rSCAN gives cubic tetrairon nitride (Fe4N) (space group Pm-3m) (+0.5% uniaxial deformation along [001]) (remark: doubtful) a volume of 11 Å3/atom. As measured, unstrained Fe4N (P-43m) has a volume of 10.89 Å³/atom (diffraction).
DFT (PBE) predicts that orthorhombic CuBiNb2O6 (space group Pmm2) has a volume of 13 Å3/atom.
PET-OMAD-S (machine-learned potential) predicts that monoclinic SiMo4Ge7 (space group Pm) (biaxial ε∥ = +4.5%, (001) plane) has a volume of 16 Å3/atom.
DFT-LDA predicts that rhombohedral Cu4SnAs10 (space group R3m) has a volume of 21 Å3/atom.
DFT (PBEsol) gives CrMoS6 (space group P4/mmm) (at 4 GPa) a volume of 22 Å3/atom.
DFT-LDA gives InGaN2 (space group P3m1) a volume of 13 Å3/atom.
DFT (PBEsol) predicts that monoclinic GaSb11 (space group Cm) has a volume of 29 Å3/atom.
PET-OMat-S (machine-learned potential) gives tetragonal Mg6CdFeO8 (space group P4/mmm) a volume of 10 Å3/atom.
RPBE predicts that Ga2Al2As3Bi (space group Pm) (+1% uniaxial strain along [100]) has a volume of 27 Å3/atom.
DFT (PBEsol) predicts that trigonal PtCu5 (space group P-3m1) has a volume of 12 Å3/atom.
PET-MAD-S 1.6 (machine-learned potential) gives trigonal GaAl2N3 (space group P3m1) a volume of 11 Å3/atom.
DFT (PBEsol) predicts that rhombohedral Co3Ir2Si10 (space group R-3m) (biaxial ε∥ = -1.6%, (010) plane) has a volume of 13 Å3/atom.
DFT-LDA predicts that Ag3Al (space group Fm-3m) has a volume of 16 Å3/atom.
WC gives cubic perovskite RbMgF3 (space group Pm-3m) a volume of 13 Å3/atom.
DFT (PBE) gives orthorhombic Na2TaNbO6 (space group Pmm2) a volume of 13 Å3/atom.
WC predicts that tetragonal MgCu2O4 (space group I4_1/a) (3 GPa) has a volume of 9 Å3/atom.
DFT-LDA gives hexagonal Cs2Zn3N2S (space group P6/mmm) a volume of 27 Å3/atom.
DFT (PBE) gives Zr3Sc (space group Pm-3m) a volume of 23 Å3/atom.
PET-OMat-S (machine-learned potential) gives monoclinic Al5In3P2N2Sb4 (space group Cm) a volume of 23 Å3/atom.
DFT (PBE) gives tetragonal CoPtNi (space group I4mm) a volume of 13 Å3/atom.
MACE-MPA-0 (machine-learned potential) gives α-gallium (+0.8% uniaxial deformation along [010]) a volume of 20 Å3/atom. Experiment gives unstrained Ga (Cmce) a volume of 19.59 Å³/atom (diffraction).
DFT (PBEsol) gives hexagonal MoRu4 (space group P-6m2) (biaxial ε∥ = -1%, (0001) plane) a volume of 14 Å3/atom.
MACE-MPA-0 (machine-learned potential) predicts that GdY2N3 (space group P-3m1) has a volume of 15 Å3/atom.
DFT (PBEsol) predicts that tetragonal Co4HfZrSi4 (space group P4/mmm) (+2.4% uniaxial deformation along [110]) has a volume of 13 Å3/atom.